First-principles data

PBE gives trigonal InCu2 [P-3m1] a volume of 16.3 Å³ per atom.
MACE-MPA-0 (machine-learned potential) gives orthorhombic CuBiNb2O6 [Pmm2] a volume of 13.0 Å³ per atom.
PBE predicts that rhombohedral Ca3SiGe5 [R3] has a volume of 23.4 Å³ per atom.
PBE+D3(BJ) gives In2PAs [P-4m2] a volume of 27.3 Å³ per atom.
PBE gives orthorhombic InGaP2 [Amm2] a volume of 24.0 Å³ per atom.
r2SCAN predicts that cubic cesium antimonide (-1% uniaxial strain along [110]) has a volume of 49.0 Å³ per atom.
As measured, VS (P63/mmc) has a volume of 14.21 Å³/atom (diffraction). SevenNet-0 (machine-learned potential) gives NiAs-type vanadium monosulfide a volume of 13.3 Å³ per atom.
PBEsol gives trigonal VNbCN [P3m1] (-1.5% biaxial strain in the (0001) plane) a volume of 9.4 Å³ per atom.
Experimentally, Pt (Fm-3m) has a volume of 15.09 Å³/atom (diffraction). LAK predicts that cubic Pt (platinum) [Fm-3m] has a volume of 16.1 Å³ per atom.
Experiment gives LiGaO2 (Pna21) a volume of 10.75 Å³/atom (diffraction). PBE+D4 predicts that hexagonal LiGaO2 (lithium gallate) [P6_3/mmc] has a volume of 11.0 Å³ per atom.
In experiments on Mg3As2 (Pn-3m), the volume is 22.70 Å³/atom (diffraction). PBE gives cubic Mg3As2 (magnesium arsenide) [Pn-3m] a volume of 24.4 Å³ per atom.
PBE gives rhombohedral Sn3Ge3As8 [R3] (-1% uniaxial strain along [0001]) a volume of 26.0 Å³ per atom.